Simulation summary

| crystal | symmetry | system | lab value | functional | remark | result |
|---|---|---|---|---|---|---|
| tetragonal YMn₂SnSi | I4mm, No. 107 | - | - | DFT-PBEsol | not the ground state | crystal density 6.613 g/cm³; nearest-neighbor distance averaged over all atoms 2.520 Å; length of lattice vector a 3.929 Å; lattice constant c 11.24 Å; mean Sn-site bond distance (CN = 5) 2.602 Å |
| Ni2GeO4 | Fd-3m | at 2.5 GPa | Ni2GeO4 (cubic, Fd-3m) at ambient pressure: ordered moment 2.2 μB (for Ni, 4.2 K) | DFT-PBEsol | - | maximum site-projected spin moment 1.537 Bohr magnetons; 50th-percentile optical transition energy 4.360 eV |
| 1T-hafnium(IV) sulfide | P$\bar{3}$m1 | - | highest zone-centre phonon 338 cm⁻¹ (Raman at room temperature) | optB88-vdW | without LO-TO splitting | highest-frequency Γ mode without LO–TO splitting 329 cm^-1 |
| orthorhombic Ni$_3$AgCu$_2$Al$_2$ | Pmmm | - | - | DFT-PBEsol | without LO-TO splitting | highest-frequency Γ mode without LO–TO splitting 317 cm^-1 |
| monoclinic Ti$_3$NbMn$_4$ | C2/m | - | - | r2SCAN+rVV10 | - | density of electronic states g(E) within roughly 0.4 eV on either side of the Fermi level 1.060 states/eV per atom; relative energy E$_{rel}$ (reference: Fmmm ordering) 1.592 meV/atom |
| rhombohedral NiCu$_2$Sn$_4$ | R$\bar{3}$m | -1.5% biaxial strain in the (0001) plane | - | DFT-r2SCAN | - | density of electronic states g(E) within roughly 0.2 eV on either side of the Fermi level 0.371 states/eV per atom; strain energy 4.545 meV/atom; mean biaxial stress (tension positive) -2.425 GPa |
| Cd3LaZr2 | P4/mmm | - | - | SevenNet-l3i5 (machine-learned potential) | doubtful: it relaxed to a cell whose proportions differ from the given one's by over 8% | ΔE$_f$ -0.12 eV/atom |
| orthorhombic ordered Au$_2$Cd$_{0.5}$Hg$_{0.5}$Br$_4$ | Amm2 | on the lattice of Ag4CdHgBr8 | - | DFT-HSE06 | - | photon energy at which the absorption coefficient reaches 10 μm⁻¹ 4.055 eV; R at 589 nm 13.88 %; index of refraction n for 589 nm light 2.188; optical extinction coefficient at a wavelength of 589 nm 0.002; index of refraction n for 193 nm light 1.983; optical extinction coefficient at a wavelength of 193 nm 1.357 |
| Cd5Mg2S6Se | R3m | - | - | DFT-PBEsol | - | volume per atom 24.6 Å^3/atom |
| Cr3Fe | Cmcm | -0.8% biaxial strain in the (001) plane | - | DFT-PBEsol | doubtful: the cells may be in different spin or electronic states, so their differences needn't come from the stated change | density of electronic states g(E) within roughly 0.2 eV on either side of the Fermi level 1.153 states/eV per atom |
| monoclinic ordered Mo$_{0.5}$W$_{0.5}$RuNi$_2$Si$_5$ | C2 | - | - | DFT-PBEsol | - | density of electronic states g(E) within roughly 0.4 eV on either side of the Fermi level 0.380 states/eV per atom |
| orthorhombic CoNiFe$_6$ | Cmmm | - | - | DFT-PBEsol | - | volume per atom 10.9 Å^3/atom |